Formula & Symmetry & System & Functional & Remark & Result & observed \\
\hline
ordered ScIn$_{0.5}$Al$_{0.5}$O$_3$ & R3 & - & MACE-MPA-0 (machine-learned potential) & - & frequency of the lowest Γ-point optical mode (negative values denote imaginary frequencies) 165.2 cm^-1 & - \\
CuCo$_2$BiO$_4$ & C2/m & - & GGA-PBEsol & - & Hill shear modulus 62.93 GPa; aggregate Young's modulus Y (VRH) 167.1 GPa; Poisson's ratio from the Hill-averaged bulk and shear moduli 0.328; longitudinal sound velocity v$_l$ (polycrystalline) 5.407 km/s; S-wave velocity of the polycrystalline material 2.736 km/s; Debye temperature Θ$_D$ from the average sound velocity 407.9 K & - \\
rhombohedral lanthanum aluminate & - & - & SevenNet-l3i5 (machine-learned potential) & doubtful: the cell is unstable against strain in DFT & incompressibility 182 GPa & bulk modulus = 177 GPa (rhombohedral perovskite, XRD) \\
YScO$_3$ (yttrium scandate) & Pm$\bar{3}$m & - & HSEsol & - & theoretical band-gap energy 3.68 eV & YScO3 (phase not stated): band gap = 5.8 eV (film, co-sputtered on Ge) \\
B$_2$NAs & R3m & - & PET-MAD-S 1.6 (machine-learned potential) & - & formation energy 0.08 eV per atom & - \\
Fe$_2$Pt$_3$PdNi$_2$ & Pmm2 & uniaxially strained by -2.4% along [001] & GGA-PBEsol & - & total magnetic moment per atom 1.13 μB/atom & - \\
ordered Ba$_{0.5}$Sr$_{0.5}$ZrO$_3$ & Amm2 & - & GGA-PBEsol & - & theoretical minimum direct band gap 3.471 eV & - \\
Eu3PBi & P-6m2 & - & r²SCAN & - & volume per atom 39.8 Å^3/atom & - \\
AgBr (silver bromide) & - & free-standing 2D crystal & HSE & - & theoretical minimum direct band gap 2.953 eV & - \\
ordered Cd$_{0.5}$Zn$_{0.5}$Se & R3m & - & PET-MAD-S 1.6 (machine-learned potential) & - & volume per atom 25.7 Å^3/atom & - \\
Hg$_2$O (mercury(I) oxide) & Pn$\bar{3}$m & - & PBE+D3(BJ) & doubtful & electronic density of states near the Fermi level (within about 0.2 eV) 0.224 states/eV per atom & - \\
SrCu$_2$Sb$_2$ & P4/nmm & (001) biaxial strain, ε = +0.5% & r²SCAN & - & volume per atom 22.6 Å^3/atom & - \\
Mg$_2$CaHgO$_4$ & R3m & pressure: 10 GPa & PET-OMat-S+D3(BJ) (machine-learned potential) & - & volume per atom 11.0 Å^3/atom & - \\
ordered W$_{0.5}$Mo$_{0.5}$S$_{0.5}$Se$_{1.5}$ & Cm & - & GFN1-xTB (tight binding) & - & volume per atom 18.6 Å^3/atom & - \\
ordered Hg$_{0.5}$Cd$_{0.5}$S$_{0.75}$Se$_{0.25}$ & P3m1 & - & r²SCAN & - & theoretical band-gap energy 0.19 eV & - \\
Pt3Pd & Cmmm & -0.5% uniaxial strain along [100] & EAM (force field) & - & volume per atom 14.9 Å^3/atom & - \\
InGaP2 & P-4m2 & on the lattice of InAlP2 & GGA-PBEsol & - & theoretical minimum direct band gap 0.939 eV & unstrained InGaP2 (alloy, F-43m): band gap = 1.9 eV (295 K) \\
CaCd$_2$As$_2$ & P$\bar{3}$m1 & (0001) biaxial strain, ε = -1.5% & PBE0 & - & theoretical band-gap energy 1.50 eV & - \\
LaMn$_2$Li$_3$ & P6/mmm & - & PW91 & - & total magnetic moment per atom 0.00 μB/atom & - \\
MnFe2Pt2Ni7 & Pmmm & +2% uniaxial strain along [001] & revPBE & - & theoretical band-gap energy 0.00 eV & - \\
Si$_3$C & R3m & pressure: 10 GPa & GGA-PBEsol & - & lattice parameter a 3.183 Å; length of lattice vector c 17.98 Å; D$_{calc}$ 3.039 g/cm³; mean distance to the closest neighbouring atom 1.976 Å; shortest Si nearest-neighbour distance 1.876 Å; maximum first-shell bond length around silicon 2.297 Å & - \\
ordered YCl$_{1.5}$Br$_{1.5}$ & Pm & same cell size and shape as La$_2$Cl$_3$Br$_3$ & HSE & - & theoretical minimum direct band gap 4.847 eV & - \\
HfWTi$_2$O$_8$ & Imm2 & - & GGA-PBEsol & - & volume per atom 11.1 Å^3/atom & - \\
YLu2ScO6 & R3 & -0.5% biaxial strain in the (11-20) plane & r²SCAN & - & lattice parameter a 5.635 Å; length of lattice vector c 15.39 Å; D$_{calc}$ 6.797 g/cm³; mean distance to the closest neighbouring atom 2.147 Å; shortest Y nearest-neighbour distance 2.181 Å; maximum first-shell bond length around yttrium 2.434 Å & - \\